Simulation summary

[PET-OMAD-S (machine-learned potential)] cubic perovskite BaNbO3 (Pm-3m): G_VRH = 91.22 GPa, Young's modulus (Voigt–Reuss–Hill average) = 233.7 GPa, elastic stiffness constant C11 = 337.0 GPa, elastic stiffness constant C12 = 98.50 GPa, elastic stiffness constant C44 = 76.16 GPa, Voigt-Reuss-Hill Poisson ratio ν_VRH = 0.281
[PET-OMat-S (machine-learned potential)] TiWCo4 (F-43m): G_VRH = 120.0 GPa, Young's modulus (Voigt–Reuss–Hill average) = 303.3 GPa, elastic stiffness constant C11 = 345.4 GPa, elastic stiffness constant C12 = 147.7 GPa, elastic stiffness constant C44 = 136.7 GPa
[MACE-MPA-0 (machine-learned potential)] Au2InGaO4 (C2/m): G_VRH = 38.63 GPa, Young's modulus (Voigt–Reuss–Hill average) = 103.9 GPa, Voigt-Reuss-Hill Poisson ratio ν_VRH = 0.345, polycrystalline longitudinal elastic wave velocity vl = 4.146 km s⁻¹, transverse wave speed cT in a polycrystalline solid = 2.017 km s⁻¹, Debye temperature from elastic wave velocities = 279.6 K
[MACE-MPA-0+D3(BJ) (machine-learned potential)] BiGa2N3 (P3m1): G_VRH = 38.25 GPa, Young's modulus (Voigt–Reuss–Hill average) = 104.7 GPa, elastic stiffness constant C11 = 235.8 GPa, elastic stiffness constant C12 = 92.75 GPa, elastic stiffness constant C13 = 73.29 GPa, elastic stiffness constant C33 = 249.7 GPa
[PET-OMat-S (machine-learned potential)] GaSc3N4 (P-43m): G_VRH = 50.61 GPa, Young's modulus (Voigt–Reuss–Hill average) = 135.9 GPa, elastic stiffness constant C11 = 186.8 GPa, elastic stiffness constant C12 = 122.3 GPa, elastic stiffness constant C44 = 68.46 GPa, Voigt-Reuss-Hill Poisson ratio ν_VRH = 0.343
[SevenNet-0 (machine-learned potential)] MnZrO3 (R3c): G_VRH = 56.58 GPa, Young's modulus (Voigt–Reuss–Hill average) = 149.9 GPa, elastic stiffness constant C11 = 232.1 GPa, elastic stiffness constant C12 = 121.0 GPa, elastic stiffness constant C13 = 100.6 GPa, elastic stiffness constant C33 = 185.9 GPa
[PET-OMat-S+D3(BJ) (machine-learned potential)] LaScB2S6 (R-3): G_VRH = 11.35 GPa, Young's modulus (Voigt–Reuss–Hill average) = 32.23 GPa, elastic stiffness constant C11 = 111.3 GPa, elastic stiffness constant C12 = 62.90 GPa, elastic stiffness constant C13 = 52.31 GPa, elastic stiffness constant C33 = 69.51 GPa
[MACE-MPA-0 (machine-learned potential)] TaNbC2 (Ama2): G_VRH = 86.18 GPa, Young's modulus (Voigt–Reuss–Hill average) = 236.9 GPa, maximum phonon frequency at Γ (simulation cell) = 568.1 cm⁻¹, ΔE relative to the P-6m2 configuration = -9.064 meV per atom
[PBE] InAl2P3 (Cmc21): G_VRH = 40.42 GPa, Young's modulus (Voigt–Reuss–Hill average) = 102.7 GPa, Voigt-Reuss-Hill Poisson ratio ν_VRH = 0.271, estimated Vickers hardness (empirical correlation) = 6.103 GPa, polycrystalline longitudinal elastic wave velocity vl = 6.321 km s⁻¹
[SevenNet-l3i5+D3(BJ) (machine-learned potential)] Ga2PAs (P-4m2): G_VRH = 34.54 GPa, Young's modulus (Voigt–Reuss–Hill average) = 89.29 GPa, elastic stiffness constant C11 = 125.3 GPa, elastic stiffness constant C12 = 31.32 GPa, elastic stiffness constant C13 = 56.86 GPa, elastic stiffness constant C33 = 104.7 GPa
[PET-MAD-S 1.6 (machine-learned potential)] MgCd2HgSe4 (Amm2): G_VRH = 15.40 GPa, Young's modulus (Voigt–Reuss–Hill average) = 41.69 GPa
[PET-OMat-S+D3(BJ) (machine-learned potential)] Na2PdC2 (P-3m1): G_VRH = 20.93 GPa, Young's modulus (Voigt–Reuss–Hill average) = 54.76 GPa, elastic stiffness constant C11 = 48.34 GPa, elastic stiffness constant C12 = 22.16 GPa, elastic stiffness constant C13 = 16.06 GPa, elastic stiffness constant C33 = 343.6 GPa
[SevenNet-l3i5 (machine-learned potential)] wurtzite CdTe (P63mc): G_VRH = 11.26 GPa, Young's modulus (Voigt–Reuss–Hill average) = 30.64 GPa, elastic stiffness constant C11 = 51.81 GPa, elastic stiffness constant C12 = 31.23 GPa, elastic stiffness constant C13 = 26.05 GPa, elastic stiffness constant C33 = 60.28 GPa [observed: CdTe (F-43m): shear modulus 14.2 GPa, Young's modulus 38.4 GPa]
[PBE+D3(BJ)] Ga4Te3Se (P-3m1), P-3m1 order with 17% unlike pairs: G_VRH = 17.04 GPa, Young's modulus (Voigt–Reuss–Hill average) = 42.28 GPa, maximum phonon frequency at Γ (simulation cell) = 286.3 cm⁻¹, ΔE relative to the P3m1 configuration = 0.356 meV per atom, Voigt-Reuss-Hill Poisson ratio ν_VRH = 0.241
[PBE] RuSe2 (Pnnm), on the lattice of FeSe2: G_VRH = 94.93 GPa, Young's modulus (Voigt–Reuss–Hill average) = 248.5 GPa
[PBE] B20 CoSi: G_VRH = 116.7 GPa, Young's modulus (Voigt–Reuss–Hill average) = 297.4 GPa, elastic stiffness constant C11 = 367.7 GPa, elastic stiffness constant C12 = 145.6 GPa, elastic stiffness constant C44 = 120.6 GPa, Voigt-Reuss-Hill Poisson ratio ν_VRH = 0.274 [observed: C11 345.3 GPa (single crystal, 300 K), C12 133.2 GPa (single crystal, 6.5 K, sound velocities), C44 118.5 GPa (single crystal, 6.5 K, sound velocities)]